First-principles data

Compound  Symmetry  System  observed  Theory  Remark  Result
A15 Nb3Te  -  -  -  HSE12s+SOC  -  average volume per atom 18 A^3/atom
Al8LaMg3  P3m1  -  -  DFT-r2SCAN  -  lattice parameter along the a axis 5.556 Å; c-axis length 8.762 Å; mass per unit volume 3.032 g cm⁻³; avg. NN distance r_NN 2.839 Å
PtSi  P4/nmm  -  PtSi (Pnma): volume 14.95 Å³/atom (diffraction)  DFT-HSE06  -  average volume per atom 14 A^3/atom
CeRb2CsCl6  R3  -  -  DFT-PBEsol  -  average volume per atom 38 A^3/atom
CsCaIrH6  F-43m  -  -  DFT-HSE06  doubtful  directionally averaged hole effective mass (harmonic mean) 8.015 m₀
AuKI2  C2/m  -  -  DFT-PBEsol  -  aggregate shear-wave velocity V_S 0.918 km s⁻¹; Θ_D (elastic) 88.20 K
TaHfSe2Te2  P-3m1  -  -  r2SCAN+rVV10  -  density of states within about 0.2 eV of the Fermi energy 0.439 states/eV per atom
SnTiZn2O6  R3  -  -  MACE-MPA-0 (machine-learned potential)  -  heat of formation -2.1 eV atom⁻¹
AlAgSc  Amm2  -  -  DFT-HSE06  -  bulk elastic modulus 88 GPa
ZnScMg2  P4mm  -  -  DFT-PBEsol  -  density of states within about 0.2 eV of the Fermi energy 0.800 states/eV per atom; Hill shear modulus 31.40 GPa; VRH Young's modulus 78.12 GPa; C11 86.31 GPa; C12 25.94 GPa; C13 41.88 GPa
GaAgRbF6  C2  -  -  DFT-PBEsol  without LO-TO splitting  highest optical phonon frequency at Γ 523 cm^-1
M'-type TaYO4  -  under +4.5% shear between [010] and [100]  unstrained TaYO4 (P2/c): band gap 5.1 eV (powder, absorption edge and luminescence excitation)  DFT-HSE06  -  computed VBM–CBM gap 5.8 eV
AuLaSi  P63mc  -  -  DFT-PBEsol  -  ρλ perpendicular to the c-axis 29.50 10⁻¹⁶ Ω m²; ρ_0 × λ (∥ c) 79.07 10⁻¹⁶ Ω m²; polycrystalline Poisson's ratio ν (Hill average) 0.299; polycrystalline longitudinal sound velocity 4.148 km s⁻¹; aggregate shear-wave velocity V_S 2.219 km s⁻¹; Θ_D (elastic) 261.1 K
ScAlTa2O8  Cmmm  -  -  r2SCAN+rVV10  -  average volume per atom 11 A^3/atom
NaYRuH6  F-43m  -  -  DFT-PBEsol  -  average volume per atom 9 A^3/atom
Au2KCs3AsP  Pm  -  -  PET-MAD-S 1.6 (machine-learned potential)  -  Hill shear modulus 7.24 GPa; VRH Young's modulus 19.29 GPa; Γ-point frequency of the computational cell's topmost phonon branch 284.3 cm^-1; polycrystalline Poisson's ratio ν (Hill average) 0.332; polycrystalline longitudinal sound velocity 2.260 km s⁻¹; aggregate shear-wave velocity V_S 1.133 km s⁻¹
Zn2Pt2Ge  P-3m1  -  -  DFT-r2SCAN  -  lattice parameter along the a axis 4.152 Å; c-axis length 5.446 Å; mass per unit volume 12.12 g cm⁻³; avg. NN distance r_NN 2.536 Å
W2TiSi2C5  R3m  +2% uniaxial strain along [0001]  -  MS1  -  computed VBM–CBM gap 0.0 eV
PtAgRbF6  P312  -  -  r2SCAN+D3(BJ)-ATM  doubtful  electron effective mass m* 5.21 m₀
AlTa3Zr2  Cmmm  -  -  PET-MAD-S 1.6 (machine-learned potential)  -  Hill shear modulus 49.43 GPa; VRH Young's modulus 131.2 GPa; Γ-point frequency of the computational cell's topmost phonon branch 312.4 cm^-1; polycrystalline Poisson's ratio ν (Hill average) 0.327; polycrystalline longitudinal sound velocity 4.198 km s⁻¹; aggregate shear-wave velocity V_S 2.130 km s⁻¹
MnSi2  P6422  -  -  DFT-HSE06  doubtful: the run may have ended in a false, metastable or unconverged electronic or spin state  magnetic moment per atom 0.3 μB/atom
Nb2O5  C2/m  +0.8% axial strain in the [100] direction  unstrained Nb2O5 (orthorhombic, Pbam): band gap 3.5 eV  AM05  -  computed E_g^dir 2.725 eV
Pb4CdSTe4  R3m  -  -  PET-OMat-S (machine-learned potential)  -  frequency of the lowest Γ-point optical mode (negative values denote imaginary frequencies) 20.72 cm^-1
Pt2NbCd  P4/mmm  -  -  SevenNet-0 (machine-learned potential)  without LO-TO splitting  highest optical phonon frequency at Γ 143 cm^-1